DFT results

| crystal | space group | case | functional | remark | result | experiment |
|---|---|---|---|---|---|---|
| IrRh5Al6 | C2/m | Zn substituting for Al (next to 2 Ir and 6 Rh), 1 in 18 | DFT (r2SCAN) | - | a-axis lattice constant 4.216 Å; cell parameter along the b axis 12.65 Å; lattice constant c 5.958 Å; average nearest-neighbor distance at the 8-coordinate dopant site 2.604 Å; volume change per atom -0.030 % | - |
| CaSc2Zn9 | C2/m | - | DFT (r2SCAN) | - | average DOS within approximately ±0.4 eV of the Fermi level 0.526 states/eV per atom | - |
| Fr2PdF4 | P4/mmm | Al substituting for Pd, 1 in 4 | BEEF-vdW | doubtful: a missing or small moment may come from starting with too little spin, or none | total magnetic moment per cell 0.001 Bohr magnetons; largest on-site spin moment 0.001 Bohr magnetons | - |
| hexagonal HoH3O3 | - | - | HSE03 | - | total magnetic moment per atom 0.6 Bohr magnetons per atom | saturation moment per atom = 1.086 μB (single crystal, along c, saturation magnetization in fields up to 14 kG) |
| MgSnSi2O6 | R3, rhombohedral | - | r²SCAN-L | - | calculated lowest direct bandgap 3.365 eV | - |
| LaPtInGa2 | P4/nmm, tetragonal | - | r²SCAN+D3(BJ) | - | calculated energy gap 0.0 eV | - |
| Ca2AgCu3P4 | P-4m2, tetragonal | P-site Sb (Sb_{P}) (site 3 of 3), Sb doping level: 25% | DFT (LDA) | - | average DOS within approximately ±0.4 eV of the Fermi level 0.340 states/eV per atom | - |
| tetragonal HfO2 | - | Hf-site W (W_{Hf}), W doping level: 12.5% | SOGGA | - | total magnetic moment per cell 2 Bohr magnetons; largest on-site spin moment 1.508 Bohr magnetons | - |
| InGaSb2 | Pmn21 | (100) surface, 11.1 Å film | HSEsol | - | calculated lowest direct bandgap 1.079 eV | bulk Ga0.5In0.5Sb (alloy, F-43m): band gap = 0.34 eV |
| Hf4SnGe | P4/mcc, tetragonal | - | DFT (r2SCAN) | - | formation enthalpy -0.5 eV per atom | - |
| PtAg2 (10-11) | P-3m1, trigonal | film thickness 4.6 Å | EAM (force field) | - | surface energy σ 1.6 J/m2 | - |
| ThCd2 | P6/mmm, hexagonal | - | DFT (r2SCAN) | - | calculated energy gap 0.0 eV | - |